First-principles data

| Crystal | Symmetry | Case | Functional | Remark | Result | experiment |
|---|---|---|---|---|---|---|
| intermetallic CoPt2Fe | P4/mmm, no. 123 | - | DFT-PBEsol | - | density 15.91 g/cm³; average distance from each atom to its closest neighbor 2.636 Å; lattice parameter a 2.668 Å; unit cell dimension c 7.406 Å; average distance from the Fe site to its 12 nearest neighbors 2.660 Å | - |
| Co3Au3Sn2 | Pm | - | DFT-PBEsol | - | average distance from the Sn site to its 12 nearest neighbors 2.850 Å | - |
| Ga2STe2 | Imm2, no. 44 | +0.75% biaxial strain in the (100) plane | DFT-PBEsol | - | average volume per atom 28 A^3/atom | - |
| germanium carbide | P3m1, no. 156 | on the lattice of SiC | DFT-HSE06 | - | calculated lowest direct bandgap 4.586 eV | - |
| GdPdGe (gadolinium palladium germanide) | P-62m, no. 189 | - | DFT-r2SCAN | - | density of electronic states g(E) within roughly 0.2 eV on either side of the Fermi level 0.292 states/eV per atom; spin polarisation of the electronic states near the Fermi level 5.55 %; shear modulus (VRH average) 48.06 GPa; VRH Young's modulus 125.6 GPa; single-crystal elastic constant C11 165.6 GPa; single-crystal elastic constant C12 69.46 GPa | - |
| Mn23C6 (manganese carbide) | Fm-3m, no. 225 | - | DFT-PBEsol | doubtful | calculated Eg 0.0 eV | - |
| AlNbO4 | Cmcm | - | DD-RSH-CAM | - | calculated Eg 6.7 eV | - |
| Hf5N4 | I4/m | -3.6% biaxial strain in the (110) plane, other dimensions held | DFT-r2SCAN | doubtful: the k-mesh, or the interpolation on it, may be too coarse | density of electronic states g(E) within roughly 0.2 eV on either side of the Fermi level 0.420 states/eV per atom | - |
| intermetallic MoPd3 | P63/mmc, no. 194 | - | PET-OMat-S (machine-learned potential) | - | average volume per atom 15 A^3/atom | - |
| intermetallic V2RhPt | Cmmm, no. 65 | - | rev-vdW-DF2 | - | density of electronic states g(E) within roughly 0.2 eV on either side of the Fermi level 0.926 states/eV per atom; average electron speed at the Fermi level 4.005 10⁵ m/s | - |
| intermetallic Ti5WCo4 | P4/mmm, no. 123 | - | PET-OMat-S (machine-learned potential) | - | bulk modulus 159 GPa | - |
| CoPd2Ni9 | P4/mmm | - | EAM (force field) | - | single-crystal elastic constant C44 98.53 GPa; ν_VRH 0.322; longitudinal sound velocity vl (polycrystalline) 5.197 km s⁻¹; polycrystalline shear wave velocity 2.665 km s⁻¹; ΘD (elastic) 391.8 K | - |
| intermetallic TaMoNiAl9 | R3, no. 146 | at 20 GPa | DFT-PBEsol | - | average volume per atom 13 A^3/atom | - |
| SrOsF6 | R-3 | - | DFT-PBEsol | - | average volume per atom 13 A^3/atom | - |
| intermetallic MgSc4Ag2Zn | R-3m, no. 166 | - | DFT-r2SCAN | - | ΔHf -0.2 eV/atom | - |
| intermetallic Pt5Ni | P4/mmm, no. 123 | spins alternating (110) planes | DFT-PBEsol | - | density of electronic states g(E) within roughly 0.4 eV on either side of the Fermi level 1.563 states/eV per atom | - |
| cubic BaNbO3 | - | at 12 GPa | DFT-r2SCAN | - | average volume per atom 13 A^3/atom | BaNbO3 (Pm-3m) at ambient pressure: volume = 13.18 Å³/atom (diffraction) |
| CsKCa2Bi2 | P4mm | - | DFT-HSE06 | - | lattice parameter a 5.477 Å; unit cell dimension c 8.762 Å; density 4.234 g/cm³; average distance from each atom to its closest neighbor 3.444 Å | - |
| In8N2AsP3Sb2 | C2, no. 5 | - | SevenNet-0 (machine-learned potential) | - | min. optical phonon freq. at Γ (imag. as negative) 37.06 cm-1 | - |
| Mo4AlGeC2 | P-6m2 | +2.4% biaxial strain in the (10-10) plane | DFT-HSE06 | - | calculated Eg 0.0 eV | - |
| SnTeS4 | P1, no. 1 | - | PET-OMat-S+D3(BJ) (machine-learned potential) | - | energy relative to the ordered C2/m structure -2.554 meV/atom | - |
| Pb5Mg2Se2Te5 | R3m, no. 160 | +1.5% biaxial strain in the (0001) plane | GFN1-xTB (tight binding) | - | total energy per atom referenced to zero strain 2.833 meV/atom; average in-plane normal stress (+ tensile, − compressive) 1.140 GPa | - |
| monoclinic indium germanate | - | -3.6% biaxial strain in the (100) plane, other dimensions held | DFT-HSE06 | - | calculated Eg 4.3 eV | unstrained In2Ge2O7 (C2/m): band gap = 4.43 eV |
| CrNiSi (chromium nickel silicide) | Pnma, no. 62 | spins up-up-down-down | DFT-PBEsol | - | average volume per atom 11 A^3/atom | - |